DFT results

Q: What does DFT-PBEsol give for the scandium gallium aluminum nitride Sc2GaAl3N6 (Cm, monoclinic) (under uniaxial strain of +1% in the [100] direction)?
A: The electron band mass is 0.43 mₑ.

Q: What does vdW-DF give for HfZrO4 (P-4m2) (remark: doubtful)?
A: The direction-averaged hole mass m_h (harmonic mean) is 1.206 mₑ.

In experiments on Fe (bcc, Im-3m), the density is 7.9 g/cm³ (298 K).
Task: estimate the DFT-PBEsol result for epsilon-iron.
Answer: crystal density 9.472 g/cm3, mean nearest-neighbor separation 2.376 angstrom, cell length a 2.428 angstrom, cell parameter along the c axis 3.836 angstrom and ⟨d_NN⟩ (Fe site, 12-fold coordination) 2.402 angstrom

Measurements on ZrP2 (Pnma) find a volume of 16.69 Å³/atom (diffraction).
Task: estimate the DFT-PBE result for zirconium diphosphide (Pnma, orthorhombic).
Answer: volume per atom 16.8 Å³ per atom